First-principles data

* CsSnFBr2 [P21/m]: PBEsol volume 30.3 Å³/atom
* MgScTiCSn [Pmmm], +1.5% [010] uniaxial strain: r2SCAN volume 17.0 Å³/atom
* SrCa4CdSe6 [C2/m], (010) plane strained biaxially by -3.6%: PBEsol volume 24.5 Å³/atom
* Ba3Hf2SnO9 [P-3m1]: r2SCAN+D3(BJ)-ATM calculated band gap 4.93 eV
* TaNb2V2N5 [P3m1]: r2SCAN energy of formation -1.28 eV/atom
* Sr2ZnPbS4 [P2/m]: r2SCAN density 4.786 g/cm³, mean distance to the nearest neighbour 2.710 Å, lattice constant a 6.962 Å, lattice constant b 4.231 Å, lattice constant c 7.137 Å, β of the conventional cell 108.1 °
* Heusler TiCo2Sn [Fm-3m]: BLYP volume 14.7 Å³/atom; vs observed: volume = 13.96 Å³/atom (diffraction)
* ScPtPdZn [I-4m2]: LDA density of states within about 0.2 eV of the Fermi level 0.367 states/eV per atom, mean Fermi velocity 5.846 10⁵ m/s
* Pb [Fm-3m]: PBEsol volume 30.1 Å³/atom; vs observed: volume = 30.33 Å³/atom (diffraction)
* Fe2P-type Pt2Ge: LDA energy of formation -0.37 eV/atom
* In4AlAs5 [I-4m2]: r2SCAN elastic constant C13 47.24 GPa, elastic constant C33 88.22 GPa, elastic constant C44 41.43 GPa, Poisson's ratio (Hill average) 0.280, Vickers hardness (empirical estimate) 4.775 GPa, longitudinal speed of sound in a polycrystal 4.439 km/s
* RbZnP [P4/nmm], constrained to the KZnP lattice: HSE06 calculated smallest direct gap 0.816 eV
* Y2Ru3Ni [R-3m]: r2SCAN volume 17.0 Å³/atom
* CsBeAs [P4/nmm]: WC (remark: without LO-TO splitting) top optical phonon 492 cm-1
* BaCuAlSi2 [I-4m2], -0.8% [001] uniaxial strain: SevenNet-l3i5 (machine-learned potential) energy relative to the unstrained cell 0.237 meV/atom, uniaxial stress, positive in tension -0.467 GPa
* Ta3NbW2Ag2 [Pmm2]: HSE06 density of states within about 0.2 eV of the Fermi level 0.666 states/eV per atom